Simulation summary

At the PET-OMAD-S (machine-learned potential) level, Sn2CGe in P-4m2 shows a bulk modulus K of 79 GPa. At the MACE-MPA-0 (machine-learned potential) level, SnSi3 in P-4m2 (+3.6% shear strain between [001] and [100]) shows a strain energy per atom of 3.599 meV/atom and a shear stress σs of 1.335 GPa. At the SevenNet-0 (machine-learned potential) level, Fe2CoNi5 in Pmmm shows an average volume per atom of 11 Å³ per atom. At the GGA-PBE level, Ba3TaTi2O9 in P4/mmm (+1% uniaxial strain along [110]) shows a mean transverse strain ε_trans of -0.258 %. According to optB88-vdW, ScGa3Al2N6 in Cm has an average electron effective mass of 0.24 m_e. At the GGA-PBE level, RuSn2 in P42/mnm shows an average volume per atom of 24 Å³ per atom. Experiment gives RuSn2 (I4/mcm) a volume of 19.37 Å³/atom (diffraction). According to HSE06@PBE, Sn2WO5 in C2/m has a computed band gap of 3.0 eV. According to r²SCAN, AgCu4Al5 in C2/m (+3.6% uniaxial strain along [010], other dimensions held) has a mean nearest-neighbor separation of 2.494 Å, a shortest center-to-vertex distance in the Ag coordination polyhedron of 2.651 Å and a d_max from Ag to its first coordination shell of 2.756 Å.